Simulation summary

According to DFT (r2SCAN), a random alloy of Ca0.375Sr0.625SnO3 [Pnma] has an average volume per atom of 13 Å3/atom.

According to r2SCAN+rVV10, Li₂PdBr₆ [P3̄1m] has an average volume per atom of 25 Å3/atom.

According to DFT (r2SCAN), a statistically disordered mixed crystal of Mn₀.₇₅Nb₀.₂₅Rh [Pm3̄m] has an average volume per atom of 15 Å3/atom.

According to DFT (r2SCAN), Sr₆YSc(BO₃)₆ [R3̄] has an average volume per atom of 13 Å3/atom. Experiment gives Sr6YSc(BO3)6 (R-3) a volume of 12.62 Å³/atom (diffraction).

At the r2SCAN+rVV10 level, a statistically disordered mixed crystal of AgGaS₀.₇₅Te₁.₂₅ [I4̄2d] shows an average volume per atom of 26 Å3/atom.

According to DFT (r2SCAN), Ag₄CdGe₂S₇ [Cc] has an average volume per atom of 23 Å3/atom. Experimentally, it has a volume of 22.37 Å³/atom (diffraction).

According to DFT (r2SCAN), a statistically disordered mixed crystal of Co₀.₂₅Al₃.₇₅C₃ [R3̄m] has an average volume per atom of 11 Å3/atom.

According to DFT (r2SCAN), a statistically disordered mixed crystal of Y₀.₈₇₅Sc₀.₁₂₅AlO₃ [Pnma] has an average volume per atom of 10 Å3/atom.